DFT results

At the HSE06@PBE level, a 2D slab of SnSSe in C2/m, monoclinic (layer count 2) shows an electron affinity (EA) of 5.10 eV.
At the DFT (PBEsol) level, the diamond-cubic germanium(001) surface (8.6 Å slab, dangling bonds saturated with H) shows an electron affinity (EA) of 3.70 eV.
At the PBE+D3(BJ) level, the B1 lithium fluoride(001) surface (22.0 Å thick film) shows an electron affinity (EA) of 0.80 eV. In the lab, LiF (Fm-3m) shows an electron affinity of 1 eV (nanostructure, 15 nm nanocrystalline film on Si(001), not epitaxial, (e).
At the DFT-LDA level, a neutral W-on-Mo antisite in a sheet of WMo2S6 (36-atom cell) shows an electron affinity (EA) of 4.39 eV.
At the PBE+D3 level, the PbMgO₂(100) surface in P4/nmm, tetragonal (9.6 Å thick film) shows an electron affinity (EA) of 3.42 eV.
At the r2SCAN meta-GGA level, the bismuth sulfoiodide(010) surface in Pnma, orthorhombic (4.2 Å thick film) shows an electron affinity (EA) of 4.40 eV. In the lab, BiSI (Pnma) shows an electron affinity of 4.3 eV (film, nanostructure, UPS ionisation energy minus optical gap).
At the r2SCAN meta-GGA level, a neutral W vacancy defect (Vac_W) in a sheet of tungsten disulfide (in-plane strain ε_xx = ε_yy = +1.2%, 36 atoms per cell) shows an electron affinity (EA) of 5.47 eV.
According to DFT (PBE), the (100) surface of Pb3S2Se in Imm2 (8.6 Å film) has an electron affinity (EA) of 3.57 eV.
According to r2SCAN meta-GGA, the (110) surface of thortveitite (Sc2Si2O7) in C2/m (5.1 Å film) has an electron affinity (EA) of 3.01 eV.
According to LDA+U, the (110) surface of zinc-blende ZnSe in F-43m (8.1 Å film) has an electron affinity (EA) of 4.23 eV. Measurements on it find an electron affinity of 4.12 eV ((110) face, photoemission ionisation energy minus band gap).
According to PBE0, the rutile magnesium fluoride(110) surface (9.8 Å thick film) has an electron affinity (EA) of 1.94 eV.
According to DFT (PBEsol), the CaMgF₄(010) surface in Cmmm, orthorhombic (14.3 Å thick film) has an electron affinity (EA) of 2.60 eV.
At the DFT (PBEsol) level, the Mg₃ZnO₄(110) surface in P4/mmm, tetragonal (4.2 Å thick film) shows an electron affinity (EA) of 2.56 eV.
According to DFT (PBEsol), the monoclinic aluminum niobate(001) surface (12.3 Å thick film) has an electron affinity (EA) of 3.59 eV.
According to HSE06@PBE, the SrHfCO(11-20) surface in R3m, rhombohedral (5.2 Å thick film) has an electron affinity (EA) of 2.25 eV.
According to r2SCAN meta-GGA, the zincblende aluminum nitride(110) surface (13.9 Å thick film) has an electron affinity (EA) of 2.63 eV. When AlN (wurtzite, P63mc) is measured, the electron affinity is 1.9 eV (298 K).